Simulation summary

barium magnesium antimonide BaMg2Sb2 [P-3m1]; PET-OMat-S (machine-learned potential); volume per atom: 33.1 Å³ per atom; vs observed: volume 31.92 Å³/atom (diffraction)
Zr-Pd-Au compound ZrPd2Au [I4/mmm]; AM05; volume per atom: 16.3 Å³ per atom
Ca4BiTe2Br [I4/mmm]; r2SCAN; volume per atom: 32.3 Å³ per atom
HfTe2 [I4/mmm]; rVV10; volume per atom: 27.2 Å³ per atom